First-principles data

1. InGa3Se3S (P3m1): DFT-LDA volume 24.0 Å³ per atom
2. HfSnS4 (Pmmn): DFT (PBEsol) volume 23.6 Å³ per atom
3. TiTaNbRu3 (Amm2): DFT (PBEsol) volume 15.0 Å³ per atom
4. InB4N5 (R3m): MACE-MPA-0 (machine-learned potential) (remark: doubtful: it relaxed to a cell whose proportions differ from the given one's by over 8%) volume 7.6 Å³ per atom
5. rutile TiO2 (P42/mnm), (001) biaxial strain, ε = +1%: GFN1-xTB (tight binding) volume 9.4 Å³ per atom; vs experiment: unstrained TiO2 (P42/mnm): volume = 10.41 Å³/atom (diffraction)
6. anti-rutile Ti2N, uniaxial strain ∥ [100]: +1.5%: DFT-LDA volume 11.9 Å³ per atom; vs experiment: unstrained Ti2N (P42/mnm): volume = 12.37 Å³/atom (diffraction)
7. ordered Sn0.125Si0.875 (Pm), (001) biaxial strain, ε = -1%: PET-MAD-S 1.6 (machine-learned potential) volume 21.5 Å³ per atom
8. alpha-Mg3Sb2: DFT (PBEsol) volume 25.8 Å³ per atom; vs experiment: volume = 26.18 Å³/atom (diffraction)
9. GeO2 (Fddd): DFT (PBE) volume 17.2 Å³ per atom; vs experiment: GeO2 (P42/mnm): volume = 9.23 Å³/atom (diffraction)
10. 3R-WS2: rev-vdW-DF2 volume 18.0 Å³ per atom; vs experiment: volume = 17.74 Å³/atom (diffraction)
11. Ag: DFT (PBEsol) volume 16.7 Å³ per atom; vs experiment: volume = 16.87 Å³/atom (diffraction)
12. B1 ZnO, (001) biaxial strain, ε = +1%: DFT (PBE) volume 10.2 Å³ per atom; vs experiment: unstrained ZnO (P63mc): volume = 11.90 Å³/atom (293 K, diffraction)
13. Na3V6N11 (P4bm): MACE-MPA-0 (machine-learned potential) volume 14.1 Å³ per atom
14. TiZrCN (P4/mmm), uniaxial strain ∥ [100]: +1.5%: revTPSS volume 11.4 Å³ per atom
15. ordered Zr0.5Ti0.5N (R-3m): SevenNet-l3i5 (machine-learned potential) volume 11.0 Å³ per atom
16. TaAl (P-6m2): rSCAN volume 17.1 Å³ per atom
17. AgBPb (P63/mmc): PET-OMAD-S (machine-learned potential) volume 19.2 Å³ per atom
18. Pt2AgZn (Pmmm), (100) biaxial strain, ε = -1%: r2SCAN meta-GGA volume 15.1 Å³ per atom
19. ZrMnAuIn (P4mm), (110) biaxial strain, ε = +2%: DFT (PBE) volume 19.7 Å³ per atom
20. BaSrZr2O6 (P4/mmm), at 6 GPa: PET-OMat-S (machine-learned potential) volume 14.3 Å³ per atom
21. ordered InP0.75As0.25 (Amm2): r2SCAN+rVV10 volume 26.1 Å³ per atom
22. GaAlO3 (Cm), (100) biaxial strain, ε = -2.25%: PET-OMat-S+D3(BJ) (machine-learned potential) volume 9.9 Å³ per atom
23. rhombohedral Bi (R-3m), uniaxial strain ∥ [1-100]: -3%: PW91 volume 37.0 Å³ per atom; vs experiment: unstrained Bi (R-3m): volume = 35.38 Å³/atom (diffraction)
24. LaLuTaNbO8 (P2), (010) biaxial strain, ε = -1%: DFT (PBEsol) volume 12.5 Å³ per atom